BaSrPt2Ge6 (Amm2); SOGGA; volume: 20 Å^3/atom
mercury selenide (P3221), -2.25% axial strain in the [1-100] direction; PBEsol; volume: 25 Å^3/atom; vs expt.: unstrained HgSe (F-43m): volume = 28.07 Å³/atom (diffraction)
Zn4SeS2Te (I-4), biaxially strained by -1% in the (100) plane; r²SCAN; volume: 22 Å^3/atom
NiSn (P63/mmc), +0.75% axial strain in the [0001] direction; WC; volume: 17 Å^3/atom; vs expt.: unstrained NiSn (P63/mmc): volume = 18.18 Å³/atom (diffraction)
indium tantalate (Pnc2); PET-MAD-S 1.6 (machine-learned potential); volume: 12 Å^3/atom; vs expt.: InTaO4 (P2/c): volume = 11.98 Å³/atom (diffraction)
CH5NO2 (Pc), at 2 GPa; r2SCAN+D3(BJ); volume: 8 Å^3/atom
Mg3Au2Zn (Cmmm); r²SCAN; volume: 17 Å^3/atom
Ti3W5 (Cmmm); PBEsol; volume: 16 Å^3/atom